Computed values

formula & symmetry & case & theory & remark & top optical phonon [cm⁻¹] & measured \\
\hline
CsKZn$_{2}$Bi$_{2}$ & #164 & - & PET-OMat-S (machine-learned potential) & without LO-TO splitting & 152 & - \\
Mn$_{3}$Co$_{13}$ & #35 & - & MACE-MPA-0 (machine-learned potential) & without LO-TO splitting & 222 & - \\
MoIrSi & #189 & - & MACE-MPA-0 (machine-learned potential) & without LO-TO splitting & 389 & - \\
MgHg$_{6}$Se$_{5}$Te$_{2}$ & #160 & - & PET-OMat-S (machine-learned potential) & without LO-TO splitting & 286 & - \\
ordered Sn$_{0.1}$Si$_{0.4}$Ge$_{0.5}$ & #44 & - & MACE-MPA-0 (machine-learned potential) & without LO-TO splitting & 329 & - \\
HgAl$_{4}$As$_{4}$S & #160 & - & PET-OMAD-S (machine-learned potential) & without LO-TO splitting & 446 & - \\
FeRh$_{2}$Ga$_{3}$ & #123 & - & DFT (r2SCAN) & without LO-TO splitting & 273 & - \\
Rb$_{2}$K$_{2}$HgP$_{2}$ & #166 & - & DFT (r2SCAN) & without LO-TO splitting & 327 & - \\
CaMg$_{2}$Ge$_{2}$ & #139 & - & DFT-PBEsol & without LO-TO splitting & 294 & - \\
LiTaRuSi & F-43m & - & SG4 & without LO-TO splitting & 479 & - \\
C$_{7}$H$_{12}$Cl$_{6}$N$_{6}$O$_{6}$ & #5 & under 3 GPa pressure & r2SCAN+D3(BJ) & without LO-TO splitting & 3748 & - \\
Mo3Co2Cu3 & R32 & - & MACE-MPA-0 (machine-learned potential) & without LO-TO splitting & 307 & - \\
Na$_{3}$InCl$_{6}$ & #148 & - & WC & without LO-TO splitting & 267 & - \\
Ba$_{3}$O & #67 & - & hybrid DFT (HSE06) & without LO-TO splitting & 405 & - \\
TlYbO$_{2}$ & #166 & - & DFT-PBEsol & without LO-TO splitting & 485 & - \\
GaTaO$_{4}$ & #65 & - & DFT-PBEsol & without LO-TO splitting & 817 & - \\
BaYSe$_{2}$F & #123 & - & PET-MAD-S 1.6+D3(BJ) (machine-learned potential) & without LO-TO splitting & 433 & - \\
RuPt$_{4}$NiGe$_{4}$ & #38 & - & DFT-PBEsol & without LO-TO splitting & 265 & - \\
ZrMn$_{6}$GaGe$_{5}$ & #187 & - & SevenNet-0 (machine-learned potential) & without LO-TO splitting & 242 & - \\
Cs$_{2}$KInCl$_{4}$ & #8 & - & DFT-PBEsol & without LO-TO splitting & 147 & - \\
YIrAl & P-62m & - & DFT (r2SCAN) & without LO-TO splitting & 315 & - \\
Li4Cu3 & I4/mmm & - & DFT (r2SCAN) & without LO-TO splitting & 358 & - \\
PbHgS$_{2}$ & #123 & - & DFT (LDA) & without LO-TO splitting & 194 & - \\
BaCd$_{2}$P$_{2}$ & #164 & (11$\bar{2}$0) in-plane biaxial strain of -1.5% & DFT-PBEsol & without LO-TO splitting & 267 & unstrained BaCd2P2 (P-3m1): highest zone-centre phonon = 262 cm⁻¹ (powder, Raman) \\